DFT results

At the DFT-r2SCAN level, a (0 1 0)-oriented BaSrRh4Ge4 surface (C2/m, No. 12) (8.4 Å thick layer) shows a work function of 3.88 eV.
Measurements on CuInSe2 (I-42d) find an ionisation energy of 5.65 eV (single crystal, (011) face, photoelectron spectroscopy). At the HSEsol level, a (1 1 0)-oriented alpha-copper indium selenide surface (4.1 Å thick layer) shows an ionization energy of 6.02 eV.
According to revPBE, Pd incorporated on the Ni sublattice (Pd_Ni) (next to 4 Co, 4 Fe and 4 Ni) in Fe2Co3Ni3 (P-4m2, No. 115) (dopant: Pd, 16.7%) has a density of states within about 0.4 eV of the Fermi level of 0.841 states/eV per atom, a spin polarisation near the Fermi level of -60.21 %, a net spin moment of the cell of 24.71 μB and a largest spin moment on one atom of 2.890 μB.
At the optB88-vdW level, the (100) surface of IrCoGeSi (P21) (9.2 Å film) shows a calculated band gap of 0.00 eV.
According to optB88-vdW, Se substituting for N (site 2 of 6) in AlB5N6 (Cm) (1 in 18) (remark: doubtful) has a calculated widest gap near the Fermi level of 0.778 eV.
According to r²SCAN+D3(BJ)-ATM, a neutral S vacancy (site 1 of 5) in a sheet of Sc4SeS5 (30-atom cell, from the pure elements) has a formation energy of 3.72 eV.
According to rev-vdW-DF2, a free-standing 2D crystal of SnPt2S2Se4 (C2, No. 5) (layer number N = 1) has a hole mass (harmonic mean over directions) of 0.945 m_e.
According to r²SCAN+rVV10, AlInGa6Sb6As2 (Imm2, No. 44) has an energy of mixing from InGa3Sb3As and AlGa3Sb3As in the Amm2 structure of 1.145 meV/atom.